Compound, Space group, Case, Method, Remark, Theoretical smallest direct gap [eV], expt.
Ga2CS, R3m, -, HSE06, -, 2.097, -
BiSbSe2Te, "R3m, rhombohedral", -, HSE03, -, 0.590, "BiSbSe2Te (tetradymite solid solution, R-3m): band gap = 0.3 eV (77 K, scanning tunneling spectroscopy)"
Al2As3In, "I-4m2, tetragonal", "(100) surface, 4.1 Å slab", PBE0@PBE, -, 3.234, -
ordered SnS0.5Se1.5, "Pm, monoclinic", "two-dimensional structure, N = 2 layers", PBE0@PBE, -, 2.159, -
FK, -, "(001) slab, ~14 Å thick", r2SCAN, -, 6.004, -
HfO2, "Pca21, orthorhombic", "(100) surface, 5.3 Å slab", HSE06@PBE, -, 5.878, bulk HfO2 (phase not stated): smallest direct gap = 5.9 eV
sinoite (N2OSi2), -, -, LDA, -, 4.867, -
BiSb3Se2Te4, "Cm, monoclinic", "(010) surface, 6.3 Å slab", PBEsol, doubtful: the gap is so narrow that the bands may be crossed or inverted, 0.159, -
Ga2NAs, R3m, "(11-20) surface, 5.4 Å film", PBEsol, -, 0.524, -
wurtzite InP, -, "(10-10) surface, 10.7 Å slab", PBE+D3, -, 1.096, "InP (P63mc): band gap = 1.42 eV (nanostructure, 300 K, photoluminescence)"
1T-Se2Sn, "P-3m1, trigonal", "two-dimensional structure, N = 3 layers", PBE+D3(BJ), -, 0.905, "bulk Se2Sn (CdI2 type, P-3m1): smallest direct gap = 1.62 eV (single crystal, 300 K, forbidden direct transitions, optical absorption edge)"
GeSb2S2Te2, R3m, -, TPSS, -, 0.594, -
AlAs, -, "(110) surface, 8.1 Å slab", HSE06, -, 2.396, "bulk AlAs (zincblende, F-43m): smallest direct gap = 3.03 eV (300 K, excitonic gap, photoluminescence)"
KNO3 phase IV, "Pnma, orthorhombic", -, HSE06, -, 4.907, -
anatase-type O2Sn, -, "(100) surface, 4.0 Å slab", r2SCAN, -, 2.402, "bulk O2Sn (P42/mnm): band gap = 3.6 eV (300 K, optical)"
ordered Ge0.25Si0.75, "Imm2, orthorhombic", -, HSE06@PBE, -, 1.133, -